First-principles data

compound, space group, system, measured, method, average volume per atom [Å^3/atom]
trigonal ordered Mg0.5Cd0.5Te, "P-3m1, #164", periodic 1/1 multilayer, -, PBEsol, 26.7
tetragonal RuIn2, "P4/mmm, #123", -, -, PBEsol, 20.8
rhombohedral CeSnO4, "R-3m, #166", periodic 2/2 multilayer, -, PBEsol, 12.1
zircon-type DyAsO4, -, -, volume 13.10 Å³/atom (diffraction), PBEsol, 13.2
orthorhombic SrCaPd4Al2, "Pmm2, #25", periodic 1/1 multilayer, -, PBEsol, 20.7
trigonal NaLaNiCuAs2, "P3m1, #156", periodic 1/1 multilayer, -, r2SCAN+rVV10, 19.9
tetragonal MgZnC, "P4/mmm, #123", periodic 4/4 multilayer, -, r2SCAN, 12.3
SrLiP, P-6m2, -, -, rMS-RPBEl, 23.2